Simulation summary

We ran HSE06 on ScAl3N4 [Amm2] (at 8 GPa) and found that its calculated E_gap is 4.11 eV.
When pyrite-type SiN2 (+2.4% biaxial strain in (001), no Poisson relaxation) is calculated with r2SCAN, the calculated E_gap is 5.38 eV.
We ran WC on hexagonal YAgO2 (yttrium silver oxide) [P6_3/mmc] (at 16 GPa) and found that its calculated E_gap is 2.64 eV.
When hexagonal strontium monotelluride (SrTe) [P6_3/mmc] (+2.4% strain along the [11-20] axis, no transverse cell relaxation) is calculated with GW (G₀W₀@r2SCAN), the calculated E_gap is 3.20 eV. When unstrained SrTe (Fm-3m) is measured, the smallest direct gap is 3.6 eV (optical spectroscopy).
When cubic Cu-Al compound CuAl3 [Pm-3m] (lattice parameters set to TiAl3 values) is calculated with HSE06, the calculated E_gap is 0.00 eV.
We ran r2SCAN+D3(BJ) on orthorhombic HfZrCN [Pmn2_1] (lattice parameters set to HfMoCN values) and found that its calculated E_gap is 0.00 eV.
When monoclinic Cs2RbIr3S6 (cesium rubidium iridium sulfide) [Cm] is calculated with HSE06, the calculated E_gap is 2.33 eV.
When LaFBr2 [P63/mmc] is calculated with PBEsol+D3(BJ) (remark: doubtful: it relaxed to a cell whose proportions differ from the given one's by over 8%), the calculated E_gap is 3.38 eV.
We ran HSE12s on Al4PSb3 [P-4m2] (on the lattice of Ga4PSb3) and found that its calculated E_gap is 1.38 eV.
We ran PBE0@PBE on GaAlSb2 [P3m1] and found that its calculated E_gap is 1.41 eV.
When trigonal Sb3AlAs4 [P3m1] (lattice parameters set to In3AlAs4 values) is calculated with r2SCAN, the calculated E_gap is 0.00 eV.
We ran HSE06 on monoclinic Na2Li2SnO4 (sodium lithium tin oxide) [C2/m] (+1.5% uniaxial strain parallel to [100]) and found that its calculated E_gap is 3.82 eV.
When trigonal Al6As5N [P31m] is calculated with r2SCAN, the calculated E_gap is 1.28 eV.
When Bi2Te3-type indium sesquitelluride (-1.2% uniaxial strain parallel to [0001]) is calculated with LDA+SOC, the calculated E_gap is 0.00 eV. Measurements on unstrained In2Te3 (α, F-43m) find a band gap of 1.03 eV (300 K, indirect, optical).
We ran vdW-DF3-opt1 on Ca3Sc2Os [P4/mmm] and found that its calculated E_gap is 0.00 eV.
We ran HSEsol on InAl3Ga2N6 [Cm] (+3% biaxial strain in the (001) plane, other dimensions held) and found that its calculated E_gap is 3.16 eV.
When tetragonal Sr2Fe2OS2Cl2 [I4/mmm] is calculated with HSE06 (remark: doubtful), the calculated E_gap is 1.83 eV.
We ran WC on monoclinic Mg-Pt-Zn compound MgPtZn [Pm] and found that its calculated E_gap is 0.00 eV.
When orthorhombic KTiF5 (potassium titanium fluoride) [Immm] is calculated with HSEsol, the calculated E_gap is 6.30 eV.
When rhombohedral BaTiO3 [R3m] is calculated with SCAN, the calculated E_gap is 2.73 eV. When BaTiO3 (P4mm) is measured, the band gap is 3.2 eV.
We ran HSE06 on NaInSTe [Cc] (on the lattice of NaGaSTe) and found that its calculated E_gap is 2.66 eV.
When Mg3Zn2Ag3 [P-62m] is calculated with HSE06, the calculated E_gap is 0.00 eV.
When tetragonal Mg-Cd-Pt-In compound MgCdPt2In2 [P-4m2] is calculated with HSE06, the calculated E_gap is 0.00 eV.
When trigonal InGa3Te3Se [P3m1] is calculated with LDA (remark: doubtful: the gap is so narrow that the bands may be crossed or inverted), the calculated E_gap is 0.14 eV.
We ran PBEsol on CsSrInBr6 [P312] and found that its calculated E_gap is 2.88 eV.
When tetragonal NbNi2Si2 (niobium nickel silicide) [I4/mmm] is calculated with LDA, the calculated E_gap is 0.00 eV.
When rhombohedral Y-Pt-Al compound YPt2Al [R-3m] is calculated with HSE06, the calculated E_gap is 0.00 eV.
When cubic NiSnSb (nickel tin antimonide) [F-43m] is calculated with WC, the calculated E_gap is 0.00 eV.
We ran revPBE0 on trigonal Sn2As2Te5 [P-3m1] (+2% biaxial strain in (0001), no Poisson relaxation) (remark: doubtful) and found that its calculated E_gap is 0.77 eV.
When CdI2-type titanium(IV) telluride (+1.5% shear, axes [1-100] and [11-20]) is calculated with HSE06+D3(BJ), the calculated E_gap is 0.00 eV. Measurements on unstrained TiTe2 (P-3m1) find a band gap of 0 eV (metallic, no gap).
When weberite-type Y3TaO7 [C222_1] is calculated with LDA, the calculated E_gap is 3.44 eV.
When orthorhombic Au-Cu-Sn compound AuCu4Sn3 [Pmm2] is calculated with r2SCAN, the calculated E_gap is 0.00 eV.